Computed values

Calculations on LiLu(NO3)4 (P1) with HSE yield a calculated electronic band gap of 5.34 eV.
Calculations on Ti$_5$MoSn$_2$ (P-4m2) with GGA-PBEsol yield a calculated electronic band gap of 0.00 eV.
With r²SCAN, we obtain for ZrGe (zirconium monogermanide) (Cmcm) (nonmagnetic calculation) a calculated electronic band gap of 0.00 eV. As measured, ZrGe (Pnma) has a band gap of 0 eV (metallic, no gap).
Calculations on ordered Mg$_{0.5}$Hg$_{0.5}$Se (Pmn2$_1$) with HSE yield a calculated electronic band gap of 1.32 eV.
With HSE, we obtain for P$_2$ON$_2$F$_2$ (Fdd2) a calculated electronic band gap of 6.73 eV.
With r2SCAN+rVV10, we obtain for Pt$_2$Ga$_2$Te$_5$ (C2/m) a calculated electronic band gap of 0.00 eV.
Calculations on orthorhombic Al3BiTe3 (C222_1) with r2SCAN+rVV10 yield a calculated electronic band gap of 1.44 eV.
Calculations on Lu$_2$AlCr$_6$N$_9$ (R-3) with HSE yield a calculated electronic band gap of 2.55 eV.
With r²SCAN, we obtain for NiZrWN4 (P4122) (no spin) a calculated electronic band gap of 0.00 eV.
Calculations on Sr7Ru2O12 (R32) with HSE yield a calculated electronic band gap of 2.93 eV.
With r2SCANh, we obtain for CsIO$_3$ (caesium iodate) (R3m) a calculated electronic band gap of 4.29 eV. Experiment gives it a band gap of 4.2 eV (powder).
Calculations on Ga$_3$TiO$_6$ (P-1) with r2SCAN+U+rVV10 yield a calculated electronic band gap of 0.96 eV.
Calculations on LiAlH4 (Pnc2) with r2SCANh yield a calculated electronic band gap of 4.77 eV.
Calculations on perovskite NdRhO3 (Pnma) with HSE (remark: 4f levels left out) yield a calculated electronic band gap of 2.27 eV.
Calculations on ordered Hg$_{0.2}$Zn$_{0.8}$Se (C2) with HSE yield a calculated electronic band gap of 1.71 eV.
With r2SCAN+rVV10, we obtain for CuAu$_2$TiSe$_4$ (P-3) a calculated electronic band gap of 0.00 eV.
Calculations on Cs$_2$Ba$_2$Te$_3$ (I4/mmm) with GW (G₀W₀@HSE06) yield a calculated electronic band gap of 2.77 eV.
With r2SCAN+rVV10, we obtain for SiB$_2$O$_5$ (I4$_1$/a) a calculated electronic band gap of 6.48 eV.
Calculations on Sc3In3N2O2F20 (P-1) (start: r²SCAN) with GW (G₀W₀@r2SCAN) yield a calculated electronic band gap of 6.96 eV.
Calculations on Na2BaBeI6 (Cmc21) with r²SCAN yield a calculated electronic band gap of 4.10 eV.
With r2SCAN+rVV10, we obtain for Nb$_2$SiO$_7$ (C2) a calculated electronic band gap of 3.16 eV.
With r²SCAN, we obtain for La$_4$NiTi$_2$N$_7$ (Immm) a calculated electronic band gap of 0.00 eV.
Calculations on AcInSe$_2$ (I4$_1$/amd) with HSE yield a calculated electronic band gap of 0.70 eV.
Calculations on ReNBr (Pmmn) with HSE yield a calculated electronic band gap of 0.00 eV.